Computed values

Be5MgP4 (P2/m); r2SCAN; mass per unit volume 2.33 g cm⁻³; E_coh 3.87 eV per atom
Fe8Ir3Al (Imm2); r2SCAN; heat of formation -0.25 eV per atom
HLuO (P4/nmm); r2SCAN+rVV10; calculated band-gap energy 1.70 eV
rock-salt EuTe (Fm-3m); r2SCAN+rVV10; max. atomic moment 6.89 μ_B; magnetic polarization J 1.18 T; magnitude of the spin polarisation P at the Fermi energy 99 %; energy change from FM to the most stable non-FM ordering 11 meV per magnetic atom [expt.: ordered moment 6.94 μB (NaCl type, for Eu, extrapolated to 0 K)]
Ba2N (R-3m); rev-vdW-DF2; depth of the highest occupied state below the vacuum level in an isolated layer 3.10 eV; vacuum level offset ΔE_vac between the two sides of an isolated layer 0.00 eV; calculated bandgap difference ΔEg (isolated layer minus bulk crystal) 0.00 eV; net sheet magnetisation of a free-standing layer 0 μB per nm²; energy per unit area required to peel a layer from the bulk 41.6 meV/Å^2
B2Ca2FeRu (P-4m2); r2SCAN+rVV10; mass per unit volume 3.81 g cm⁻³; energy relative to competing phases 55 meV atom⁻¹; E_coh 5.01 eV per atom; N(EF) 0.33 per eV per atom
CdLiPd2 (Fm-3m); r2SCAN; mass per unit volume 8.94 g cm⁻³; energy relative to competing phases -23 meV atom⁻¹; E_coh 3.17 eV per atom; N(EF) 0.18 per eV per atom
Cl4SW (I4); PBE; magnetic moment per atom 0.00 μB/atom
MoNi6Sc (Pmm2); r2SCAN; heat of formation -0.20 eV per atom
AgBiK2 (Cmcm); PBE; heat of formation -0.35 eV per atom
Cl4N3PS2 (P1); r2SCAN+D4; magnetic moment per atom 0.00 μB/atom
CoMnPt2O6 (Cmmm); r2SCAN; volume 10.8 Å^3/atom
BaPd2Sb2 (P4/mmm); r2SCAN+rVV10; mass per unit volume 7.77 g cm⁻³; energy relative to competing phases 103 meV atom⁻¹; E_coh 4.11 eV per atom; N(EF) 0.33 per eV per atom
CO6SiSr2 (P21); HSE06; calculated smallest direct band-gap energy Eg,dir 6.68 eV
sulvanite-type Cu3S4Ta; r2SCAN; mass per unit volume 5.01 g cm⁻³; E_coh 4.65 eV per atom
O13Th5Y2 (P1), compare: mixture; RPBE; volume calculated with the RPBE functional 15.48 Å^3/atom; energy of formation E_f at the RPBE level -3.576 eV per atom
B2MgO4 (I-4); HSE06; volume 8.2 Å^3/atom
Cd2Ni3F15 (P1); r2SCAN+U; volume 12.0 Å^3/atom
P3H5F10 (P1); r2SCAN+D4; volume 12.5 Å^3/atom
HfTi2N3Cl3 (Aea2); r2SCAN+rVV10; mass per unit volume 4.15 g cm⁻³; energy relative to competing phases 28 meV atom⁻¹; E_coh 5.83 eV per atom
Al2Cl5F2In (C2/m); r2SCAN+rVV10; heat of formation -2.20 eV per atom
Ni3S4V (P-43m); r2SCAN; mass per unit volume 4.10 g cm⁻³; energy relative to competing phases 5 meV atom⁻¹; E_coh 4.51 eV per atom; N(EF) 0.30 per eV per atom
Fe2Mn2PdZn (Cm); r2SCAN; magnetic moment per atom 0.00 μB/atom
RbTeBr5 (C2); r2SCAN+rVV10; volume 33.8 Å^3/atom
MnCo3NiGa3 (R-3m); PBE; heat of formation -0.25 eV per atom
AlCs2H6In (C2/m), gap: HSE06, wavelength: 589, thickness: 500; r2SCAN; calculated Kane energy EP of the lowest direct interband transition 5.77 eV
Hg3S4Tl2 (C2); r2SCAN+rVV10; modulus of elasticity in shear 5 GPa; modulus of elasticity 14 GPa
ClCrS (P-3); r2SCAN+rVV10 (remark: the magnetic order is undecided); max. atomic moment 2.75 μ_B; magnetic polarization J 0.61 T; energy change from FM to the most stable non-FM ordering 0.0 meV per magnetic atom
CsH (I41/amd); HSE06; calculated smallest direct band-gap energy Eg,dir 3.04 eV [expt.: CsH (Fm-3m): band gap 4.4 eV (at zero pressure)]
AlO2H (R-3m); PBE; volume 7.9 Å^3/atom [expt.: AlO2H (Pnma): volume 7.38 Å³/atom (diffraction)]
CuK2Li3S3 (Imm2); r2SCAN; mass per unit volume 2.53 g cm⁻³; energy relative to competing phases 51 meV atom⁻¹; E_coh 3.35 eV per atom
Re2Be2Si (I4/mmm); r2SCAN; magnetic moment per atom 0.00 μB/atom